Calculated properties

RbMn3VO9 [No. 188]
functional: PBE+U
E_form: -1.8 eV per atom

hcp Ag [P63/mmc], -1.2% biaxial strain in the (10-10) plane
functional: EAM (force field)
volume: 17 Å³/atom
experiment: unstrained Ag (P63/mmc): volume 17.81 Å³/atom (diffraction)

ordered Mg0.125Zn0.875O [No. 8], +3% [100] uniaxial strain
functional: PBEsol
a: 22.23 Å
unit-cell edge length b: 3.217 Å
c-axis length: 5.572 Å
theoretical density: 5.291 g/cm^3
average distance from each atom to its closest neighbor: 1.977 Å
shortest bond length from Mg to its first coordination sphere: 1.965 Å

Hf2TiNbN4 [Pmn21], +1% biaxial strain in the (001) plane
functional: PBE
a: 3.093 Å
unit-cell edge length b: 10.93 Å
c-axis length: 5.265 Å
theoretical density: 10.33 g/cm^3
average distance from each atom to its closest neighbor: 2.202 Å
shortest bond length from Ti to its first coordination sphere: 2.188 Å

NiSnV2O8 [No. 12]
functional: PET-OMat-S (machine-learned potential)
remark: without LO-TO splitting
highest phonon wavenumber at q = 0 (without LO–TO splitting): 948 1/cm

Cd2InGaO5 [No. 194]
functional: PBE
remark: doubtful: the gap is so narrow that the bands may be inverted
hole effective mass (harmonic mean over directions): 5.438 m₀

AlGa2Sb3Se9, 2D sheet
functional: PBEsol
remark: doubtful
VBM depth below vacuum: 5.5 eV

ordered CsSn0.5Si0.5O2 [No. 164]
functional: MACE-MPA-0 (machine-learned potential)
volume: 17 Å³/atom

SrZrO3 [No. 160]
functional: PBEsol
remark: without LO-TO splitting
highest phonon wavenumber at q = 0 (without LO–TO splitting): 574 1/cm

ReSSe [No. 160]
functional: PBE+D3(BJ)
remark: without LO-TO splitting
highest phonon wavenumber at q = 0 (without LO–TO splitting): 356 1/cm

ordered Sn0.125Si0.875 [No. 146]
functional: PBEsol
E_form: 0.2 eV per atom

Li2PbSi [No. 194], at 0.5 GPa
functional: PW91
remark: doubtful
density of states within about 0.2 eV of the Fermi energy: 0.358 states/eV per atom